First-principles data

GaSb-I, at 1.5 GPa by DFT-r2SCAN -> mean atomic volume 28.1 Å³ per atom
tetragonal KN3 (I4/mcm), -3% uniaxial strain along [100], other dimensions held by GW (G0W0 from HSE06) -> calculated smallest valence-to-conduction band gap at the same k-point 7.760 eV
BaSr2Ga3Sn3H3 (R3) by DFT-PBEsol -> θ_D^el 286.5 K
PbZn3TeSe3 (Pm) by DFT-HSE06 -> lattice parameter a 6.201 Å, lattice constant b 4.224 Å, unit-cell edge length c 8.442 Å, volumetric mass density 5.811 g cm⁻³, mean NN distance 2.544 Å, angle β between the conventional lattice vectors a and c 97.00 °
ordered Ta0.5Nb1.5Mn (Fmm2) by PBEsol+DMFT -> highest long-lived on-site d-electron moment in the paramagnetic (PM) phase 0.739 μ_B, maximum equal-time d-shell moment 2.153 μ_B, quasiparticle mass renormalization 1.477
CaPt3Ga4 (P4/mmm) by DFT-PBEsol -> average DOS within approximately ±0.2 eV of the Fermi level 0.426 states/eV per atom, shear modulus (VRH average) 20.22 GPa, Young's modulus (Voigt–Reuss–Hill average) 57.39 GPa, single-crystal elastic constant C11 128.4 GPa, single-crystal elastic constant C12 103.0 GPa, single-crystal elastic constant C13 113.5 GPa
SiO2 (I-4) by DFT-PBEsol -> maximum phonon frequency at Γ (simulation cell) 1160 cm-1
Sr2PtZn (R3m) by DFT-HSE06 (remark: without LO-TO splitting) -> highest-frequency Γ mode without LO–TO splitting 183 cm-1
Be5Zr (P6/mmm) by DFT-r2SCAN -> electron-phonon resistivity at 300 K 30.9 μΩ-cm
C54-TiSi2, -2.4% uniaxial strain along [100] by DFT-r2SCAN -> lattice parameter a 4.662 Å, lattice constant b 8.240 Å, unit-cell edge length c 8.567 Å, volumetric mass density 4.200 g cm⁻³, mean NN distance 2.524 Å, shortest Si–neighbor distance in the first coordination shell 2.513 Å; vs experiment: TiSi2 (Fddd): a = 4.8, b = 8.27, c = 8.55 Å (quoted from Rosenkranz and Frommeyer, on the paper's own axes); unstrained TiSi2 (Fddd): density = 4 g/cm³ (300 K)
CuAlSeS (Cc) by Hartree-Fock -> mean atomic volume 22.9 Å³ per atom
La2Cu2Sn (Immm) by DFT-r2SCAN -> volumetric mass density 7.315 g cm⁻³, mean NN distance 2.813 Å, lattice parameter a 4.347 Å, lattice constant b 6.001 Å, unit-cell edge length c 9.114 Å, mean bond length between the Cu site and its 10 nearest neighbours 3.046 Å
WMoSiGe3 (Cm), +1% uniaxial strain along [100] by DFT-r2SCAN -> lattice parameter a 8.824 Å, lattice constant b 3.284 Å, unit-cell edge length c 6.593 Å, volumetric mass density 9.883 g cm⁻³, mean NN distance 2.643 Å, shortest Ge–neighbor distance in the first coordination shell 2.626 Å
Ni3Au3Pd2 (C222) by DFT (LDA) (remark: doubtful: it includes the strain energy of another functional's geometry) -> enthalpy of mixing ΔH_mix from the I4/mmm end members Ni3Pd and Au3Pd 95.77 meV atom⁻¹
Hf2TiTe3H6 (Cm) by HISS+SOC -> mean atomic volume 13.2 Å³ per atom
MgCd4S2Te3 (R3m) by DFT-HSE06 -> lattice parameter a 4.430 Å, unit-cell edge length c 54.30 Å, volumetric mass density 4.971 g cm⁻³, mean NN distance 2.638 Å
Ag3SbS2TeSe (P1) by DFT-r2SCAN -> volumetric mass density 5.537 g cm⁻³, mean NN distance 2.511 Å, lattice parameter a 5.977 Å, lattice constant b 6.047 Å, unit-cell edge length c 7.259 Å, average nearest-neighbor distance around Se (CN = 4) 2.643 Å
TiNbNi2Zn2 (P-3m1), -1% uniaxial strain along [1-100] by DFT-PBEsol -> frequency of the lowest Γ-point optical mode (negative values denote imaginary frequencies) 104.8 cm-1
Zn2Sc6O (Fm-3m), on the lattice of Mg2Sc6O by DFT-PBEsol -> frequency of the lowest Γ-point optical mode (negative values denote imaginary frequencies) -60.64 cm-1
CdZn2S3 (P3m1), +1.6% biaxial strain in the (11-20) plane by DFT-PBEsol -> average electron effective mass 0.14 mₑ
AgTaCu2 (P-6m2) by TM -> average DOS within approximately ±0.2 eV of the Fermi level 0.544 states/eV per atom, average v_F 5.298 10⁵ m/s
CaNi3ZnAl (P2/m) by DFT-HSE06 -> average DOS within approximately ±0.2 eV of the Fermi level 0.382 states/eV per atom, shear modulus (VRH average) 51.16 GPa, Young's modulus (Voigt–Reuss–Hill average) 131.8 GPa, VRH Poisson's ratio 0.288, aggregate compressional wave velocity V_P 5.491 km/s, polycrystalline shear wave velocity 2.994 km/s
TiZrTaSe6 (P3m1), +1.5% biaxial strain in the (0001) plane, other dimensions held by r2SCAN+rVV10 -> average DOS within approximately ±0.2 eV of the Fermi level 0.378 states/eV per atom, ΔE vs. the undeformed cell 4.738 meV atom⁻¹, half-trace of the in-plane stress tensor (compression negative) 2.141 GPa
In4AlP2As3 (R3m) by DFT-r2SCAN (remark: without LO-TO splitting) -> highest-frequency Γ mode without LO–TO splitting 366 cm-1